## monoclinic CaWO$_4$ (calcium tungsten oxide) [C2/c, monoclinic], vanadium replacing W, 1 out of 4
optPBE-vdW results
total spin moment per cell: 0.999 Bohr magnetons
largest atomic spin magnetic moment: 0.165 Bohr magnetons

## Al$_2$SbBi, thin (110)-oriented layer, ~9 Å thick
HISS results
computed direct gap E$_g$,dir: 1.787 eV

## tetragonal Hf$_3$Pd$_5$ intermetallic [P4/mmm, tetragonal], (110) slab, 9.6 Å thick layer
mBEEF results
average DOS within approximately ±0.2 eV of the Fermi level: 0.599 states/eV per atom

## tetragonal Ca$_2$Cu$_3$AlGe$_4$ (calcium copper aluminum germanide) [P$\bar{4}$m2, tetragonal], neutral Ca-site vacancy, 30-site supercell
r2SCAN results
average outward relaxation of the first-neighbor shell around the defect: -0.018 angstrom
maximum host-atom displacement Δr$_{max}$: 0.059 angstrom

## tetragonal Ni$_6$AgBi intermetallic [P4/mmm, tetragonal]
r2SCAN results
elastic stiffness coefficient c$_{13}$: 134.5 GPa
elastic stiffness coefficient c$_{33}$: 214.7 GPa
elastic stiffness coefficient c$_{44}$: 84.01 GPa
largest atomic spin magnetic moment: 0.444 Bohr magnetons
polycrystalline Poisson's ratio ν (Hill average): 0.334
polycrystalline longitudinal elastic wave velocity v$_l$: 4.730 km s⁻¹

## Ca2Rh3Pt [R-3m], Ba substituting for Ca, 1 in 8
HSE06 results
average DOS within approximately ±0.4 eV of the Fermi level: 0.515 states/eV per atom

## monoclinic ordered In$_{0.6}$Al$_{0.4}$As$_{0.2}$Sb$_{0.8}$ (100) [C2, monoclinic], 9.9 Å thick layer
r2SCAN+SOC results
remark: doubtful: it includes the strain energy of another functional's geometry
surface energy per unit area: 0.72 J/m^2

## orthorhombic ordered CdSe$_{0.5}$Te$_{0.5}$ (100) [Pmn2$_1$, orthorhombic], 6.7 Å thick layer
HSE06@PBE results
EA: 3.76 eV

## rhombohedral AgCl (silver chloride) [R3m, rhombohedral], (11$\bar{2}$0) slab, 6.3 Å thick layer
PBEsol results
surface energy per unit area: 0.06 J/m^2

## Au5Ag2In3 [C2/c], (001) surface, 5.2 Å film
r2SCAN results
workfunction: 4.30 eV

## orthorhombic Cu$_2$SiSe$_3$ [Imm2, orthorhombic], Sb replacing Se (next to 3 Cu and 1 Si), 1 out of 15
PET-OMat-S (machine-learned potential) results
ΔE$_{sub}$: 1.54 eV

## L12 NbRu3 [Pm-3m], Mn substituting for Nb, 1 in 8
r2SCAN results
average DOS within approximately ±0.4 eV of the Fermi level: 1.049 states/eV per atom
spin polarisation in the vicinity of the Fermi level: 0.91 %
largest atomic spin magnetic moment: 3.230 Bohr magnetons

## orthorhombic ZrTaN$_3$ (zirconium tantalum nitride) [Pnma, orthorhombic]
PBEsol results
remark: without LO-TO splitting
highest optical phonon frequency at Γ: 756 1/cm

## tetragonal ordered ZrCuGe$_{0.5}$Si$_{0.5}$P [P$\bar{4}$m2, tetragonal]
r2SCAN results
unit-cell edge length a: 3.606 angstrom
c: 9.504 angstrom

## tetragonal Mg$_8$LaZn$_4$ intermetallic [I4/mmm, tetragonal], neutral H at an interstitial site, 52-atom supercell, referenced to the pure elements
r2SCAN results
formation enthalpy: -0.29 eV

## tetragonal Hf$_4$N$_5$ (hafnium nitride) [I4/m, tetragonal], C replacing N (4-fold site), 1 out of 20
r2SCAN results
unit-cell edge length a: 7.205 angstrom
c: 4.396 angstrom
average nearest-neighbor distance at the 4-coordinate dopant site: 2.195 angstrom
atomic volume change ΔΩ/Ω$_0$: 1.007 %

## hexagonal ordered In$_{0.5}$Ga$_{0.5}$Se [P$\bar{6}$m2, hexagonal], neutral In-site vacancy (next to 1 In and 3 Se), 48-site supercell
r2SCAN+D3(BJ) results
remark: doubtful
total spin moment per cell: 0.333 Bohr magnetons
largest atomic spin magnetic moment: 0.023 Bohr magnetons

## orthorhombic Ag$_5$AuSn$_2$ intermetallic [Amm2, orthorhombic]
r2SCAN+SOC results
remark: doubtful
average DOS within approximately ±0.4 eV of the Fermi level: 0.298 states/eV per atom

## orthorhombic AuGa intermetallic [Pnma, orthorhombic], (110) slab, 9.3 Å thick layer
r2SCAN results
average nearest-neighbor distance: 2.551 angstrom
film thickness (nucleus to nucleus): 8.418 angstrom
smallest interatomic separation: 2.467 angstrom

## hexagonal FePt$_2$ intermetallic [P$\bar{6}$2m, hexagonal], (10$\bar{1}$0) slab, 12.7 Å thick layer
HSE06 results
average DOS within approximately ±0.2 eV of the Fermi level: 0.402 states/eV per atom
spin polarisation in the vicinity of the Fermi level: -44.14 %
largest atomic spin magnetic moment: 3.697 Bohr magnetons

## wurtzite-stannite Ag2ZnGeS4, (110) facet, slab thickness = 10.2 Å
vdW-DF2 results
ionization energy: 5.76 eV

## B20 RuGe [P2$_1$3, cubic], Mn replacing Ru, 1 out of 16
r2SCAN results
largest atomic spin magnetic moment: 3.787 Bohr magnetons

## tau-MnAl [P4/mmm, tetragonal], Sc replacing Al, 1 out of 16
HISS results
average DOS within approximately ±0.4 eV of the Fermi level: 0.339 states/eV per atom
spin polarisation in the vicinity of the Fermi level: -47.45 %
total spin moment per cell: 56.52 Bohr magnetons
largest atomic spin magnetic moment: 3.874 Bohr magnetons

## TaNbIn [I4mm], (100) surface, 6.9 Å film
HSE06 results
workfunction: 3.47 eV

## monoclinic ordered NiTe$_{0.25}$S$_{0.25}$Se$_{1.5}$ [Cm, monoclinic]
r2SCAN+D3(BJ) results
average DOS within approximately ±0.4 eV of the Fermi level: 0.459 states/eV per atom
alloy formation enthalpy from the C2/m parent compounds Ni$_2$TeSe$_3$ and Ni$_2$SSe$_3$: 8.342 meV per atom

## monoclinic InGa$_3$Al$_2$P$_6$ (indium gallium aluminum phosphide) [C2, monoclinic], neutral In on the Al site, 36-atom supercell, referenced to the pure elements
BEEF-vdW results
remark: doubtful: it includes the strain energy of another functional's geometry
formation enthalpy: 1.20 eV

## tetragonal ordered Ge$_{0.625}$Si$_{0.375}$ [P$\bar{4}$m2, tetragonal], neutral Si on the Ge site (site 1 of 3), Ge-rich environment, 32 atoms per supercell
PET-OMAD-S (machine-learned potential) results
formation enthalpy: -0.02 eV

## hexagonal Nb$_4$AlC$_2$P [P$\bar{6}$m2, hexagonal], Si replacing Al, 1 out of 4
r2SCAN+D3(BJ)-ATM results
average DOS within approximately ±0.4 eV of the Fermi level: 0.366 states/eV per atom

## triclinic TiNb$_4$TaC$_6$ (titanium niobium tantalum carbide) [P1, triclinic], neutral Nb-site vacancy (site 4 of 4), 36-site supercell
PBEsol results
remark: doubtful: it relaxed to a cell whose proportions differ from the given one's by over 8%
average DOS within approximately ±0.4 eV of the Fermi level: 0.306 states/eV per atom

## tetragonal Sr$_2$CuO$_2$Cl$_2$ [I4/mmm, tetragonal]
PBEsol results
average DOS within approximately ±0.4 eV of the Fermi level: 0.133 states/eV per atom

## trigonal LaCuS$_2$ (lanthanum copper sulfide) [P3m1, trigonal], (11$\bar{2}$0) slab, 6.1 Å thick layer
HSE12 results
computed band gap E$_g$: 2.62 eV

## tetragonal SrCu$_2$SiS$_4$ (100) [I$\bar{4}$2m, tetragonal], 15.3 Å thick layer
HSE03 results
computed direct gap E$_g$,dir: 2.318 eV
experiment: bulk SrCu2SiS4 (P31): smallest direct gap 3.4 eV (powder, diffuse reflectance)